Simulation summary

At the DFT-r2SCAN level, fluorite hafnium(IV) oxide shows a shear modulus of 123 GPa and a modulus of elasticity of 321 GPa. In experiments on HfO2 (P21/c), the shear modulus is 109.2 GPa (powder, sonic resonance at room temperature). In experiments on HfO2 (monoclinic, P21/c), the Young's modulus is 246 GPa (ceramic, 298 K).

At the G0W0 from r2SCAN level, NaMgBO3 (C2/c) shows a p-type Fermi surface complexity factor Nv*K* from G0W0 of 2.0, a single-shot GW effective mass of holes in the lightest direction of 1.04 m_e, a mh* (G0W0, heaviest direction) of 14.44 m_e, an assured p-type complexity factor calculated with G0W0 of 1.8 and an assured G0W0 hole DOS effective mass of 2.19 m_e.

According to r2SCAN+rVV10, a Ba₄N₂Cl₅(011) slab (Immm) has a surface energy γ of 0.35 J m-2.

At the DFT-r2SCAN level, schafarzikite-type CoSb₂O₄ (remark: the magnetic order is undecided) shows a magnetic moment per atom of 0.43 μ_B/atom.

According to DFT-r2SCAN, alpha-zirconium has a magnetic moment per atom of 0.00 μ_B/atom.

At the DFT-r2SCAN level, Tm₄NiTl (F4̄3m) shows an atomic volume of 24.6 Å3/atom.

At the r2SCAN+U level, CuFe₂V₃O₁₂ (P1̄) shows a largest site-resolved magnetic moment of 3.94 Bohr magnetons, a magnetisation μ0M of 0.00 T and a FM stabilisation energy against the most favourable competing order of -11 meV per magnetic atom.

At the r2SCAN+rVV10 level, RbAs (P2₁2₁2₁) shows a ρ of 3.94 g/cm3, an energy above the convex hull of competing phases of -22 meV/atom and a cohesive energy of 2.52 eV/atom.